Calculated properties

Compound  Space group  System  Functional  Remark  Computed minimum direct band gap [eV]  expt.
ZrTiO4 (zirconium titanate)  Pmma  -  DFT-PBE  -  2.202  ZrTiO4 (alloy, Pbcn): band gap = 3.65 eV (diffuse reflectance at room temperature)
Sn2SSe  Pmn21  (100) face, 8.2 Å film  DFT (LDA)  -  0.887  -
tetragonal lanthanum orthovanadate  -  (110) face, 5.3 Å film  DFT-HSE06  -  4.885  -
alpha-quartz germanium oxide  P3221  (0001) face, 5.7 Å film  HSE06@PBE  -  3.897  bulk GeO2 (hexagonal, quartz type, P3121): band gap = 6.6 eV
HfZrO4 (hafnium zirconate)  Pmmn  (100) face, 5.4 Å film  DFT-PBEsol  -  2.601  -
Bi2Sb2Se3Te3  Cm  2D sheet, 1 layer  PBE+D3  -  1.113  -
β-trisilicon tetranitride  P63/m  -  DFT-PBE  -  4.449  Si3N4 (cubic spinel, Fd-3m): band gap = 4.8 eV (powder, soft X-ray absorption and emission spectroscopy)
gray arsenic  R-3m  2D sheet, 1 layer  DFT (LDA)  -  1.838  bulk As (orthorhombic, Cmce): band gap = 0.3 eV (approximate, electrical gap, conductivity vs temperature)
SnBiInTe4  R3m  2D sheet, 1 layer  rev-vdW-DF2  -  0.657  -
SnPb3O4  I4mm  -  GLLB-SC  -  2.988  -
YTeF  P4/nmm  (100) face, 10.1 Å film  PBE0@PBE  -  2.447  -
Mg2SnSiN4  I-4  (100) surface, 4.7 Å film  DFT-PBE  -  0.861  -
InGaSSe  P3m1  2D sheet, 4 layers  MS2  -  1.204  -
Sc3In2GaN6  C2/m  (100) surface, 14.5 Å film  DFT-HSE06  doubtful: the step to a band edge, which was taken from another method's bands, may not hold here  0.455  -
SrCaH4  -  (010) film, about 14 Å thick (on the ordered crystal's own axes)  DFT-PBE  -  2.858  -
orthorhombic caesium lead bromide  -  (010) face, 4.5 Å film  DFT-HSE06  -  4.752  -